Compound, Symmetry, System, experimental value, Functional, Volume per atom [Å^3/atom]
monoclinic ordered ZrSi0.75Ge1.25, Cm, -, -, HISS+SOC, 17.3
tetragonal Si3CGe2, I-4m2, uniaxial strain ε = -1.2% along [110], -, PET-OMAD-S (machine-learned potential), 16.9
Al3PSb2, P3m1, -0.8% uniaxial strain along [0001], -, r²SCAN, 26.2
orthorhombic barium disilicide, Pnma, -, volume 29.03 Å³/atom (diffraction), SG4, 27.4
cubic BeZn3Te4, P-43m, +1.5% equibiaxial strain in (001), -, BLYP+D3(BJ)-ATM, 26.8
monoclinic HfPt2S2Se4, C2/m, -, -, rVV10, 22.7
triclinic ordered Si0.5Sn0.375Ge0.125, P1, -, -, PET-OMAD-S (machine-learned potential), 25.1
hexagonal Hf2SiC, P6_3/mmc, -, -, r²SCAN, 15.4
monoclinic Ag2Au2SnPbO4, C2, -1% equibiaxial strain in (001), -, r²SCAN, 17.2
hexagonal TiNbAl, P6_3/mmc, -, -, TM, 16.5
orthorhombic PbSnSeTe, Amm2, -1% equibiaxial strain in (010), -, LDA, 27.6
cubic TiNbMoCu, F-43m, +1% equibiaxial strain in (001), -, TM, 15.5
Ti5MoSb2, P-4m2, -, -, LDA, 16.4
orthorhombic HfRh2Zn, Pmmm, -, -, r²SCAN-L, 15.4
zinc-blende boron phosphide, F-43m, uniaxial strain ε = -2.4% along [001], unstrained BP (F-43m): volume 11.68 Å³/atom (diffraction), GFN1-xTB (tight binding), 11.8
rock-salt zinc(II) oxide, -, -, "ZnO (P63mc): volume 11.90 Å³/atom (293 K, diffraction)", r²SCAN, 9.7